Computed values

Within DFT (PBE), Sb [No. 221] is found to have a volume per atom of 30.2 Å³/atom. In the lab, Sb (Pm-3m) shows a volume of 31.55 Å³/atom (diffraction). Within DFT (PBEsol), ordered Sn₀.₅Ge₀.₅Te [No. 123] (+1% biaxial strain in the (100) plane) is found to have a volume per atom of 28.9 Å³/atom. W2RuAl5 [P4/mmm] was studied in DFT (PBEsol), where its volume per atom equals 14.7 Å³/atom. Nb₃CrO₈ [No. 71] was studied in SevenNet-l3i5 (machine-learned potential), where its volume per atom equals 12.2 Å³/atom. BaMgTe2O7 [Ama2] (-3% uniaxial strain along [100]) was studied in PET-OMat-S (machine-learned potential), where its volume per atom equals 14.6 Å³/atom. In the lab, unstrained BaMgTe2O7 (Ama2) shows a volume of 14.04 Å³/atom (296 K, diffraction). KNa3EuSn6 [P63/mmc] was studied in PBE+U, where its volume per atom equals 31.6 Å³/atom. Zr₃Si₃N₈ [No. 146] (-1.2% biaxial strain in the (0001) plane) was studied in PET-OMAD-S (machine-learned potential), where its volume per atom equals 11.4 Å³/atom. SrB₆ [No. 221] (-2.4% uniaxial strain along [110]) was studied in AM05, where its volume per atom equals 10.3 Å³/atom. Within DFT (PBEsol), MoP₂ [No. 12] is found to have a volume per atom of 14.3 Å³/atom. PtSi [No. 186] was studied in AM05, where its volume per atom equals 18.9 Å³/atom. Experiment gives PtSi (Pnma) a volume of 14.79 Å³/atom (diffraction). Ag [No. 225] was studied in GFN1-xTB (tight binding), where its volume per atom equals 18.9 Å³/atom. Experiment gives it a volume of 16.87 Å³/atom (diffraction). AuCdSb [No. 216] (+2.4% uniaxial strain along [001]) was studied in DFT (PBE), where its volume per atom equals 24.9 Å³/atom. In₂Te₅ [No. 87] was studied in CHGNet 0.3.0 (machine-learned potential), where its volume per atom equals 36.9 Å³/atom. In the lab, In2Te5 (C2/c) shows a volume of 35.19 Å³/atom (diffraction). Within MACE-MPA-0 (machine-learned potential), RuIr3O8 [R-3] (-0.8% biaxial strain in the (0001) plane) is found to have a volume per atom of 10.1 Å³/atom. Within PET-MAD-S 1.6 (machine-learned potential), ilmenite NaBiO₃ [No. 148] is found to have a volume per atom of 14.3 Å³/atom. Experimentally, NaBiO3 (R-3) has a volume of 14.30 Å³/atom (diffraction). Within DFT (PBEsol), Co2InCu [Cm] is found to have a volume per atom of 13.0 Å³/atom.